Task: estimate the hybrid DFT (HSE06) result for the point defect P_i[0] in Ag8P (space group I4/mmm, No. 139) (supercell of 27 atoms).
Answer: D(E) averaged from about 0.4 eV below to about 0.4 eV above EF 0.223 states/eV per atom

Q: What does hybrid DFT (HSE06) give for Al2InAsSb2 (space group Imm2, No. 44)?
A: The E_form is -0.34 eV/atom.

Task: estimate the r2SCAN+D3(BJ)-ATM result for the (100) surface of perovskite SnCdO3 (11.2 Å thick film).
Answer: computed Eg (direct) 1.509 eV
In experiments on bulk SnCdO3 (Pnma), the band gap is 3.0 eV (powder).

Task: estimate the OFR2 result for IrNi2Ge2Si (space group P4mm).
Answer: volume per atom 13.6 Å3/atom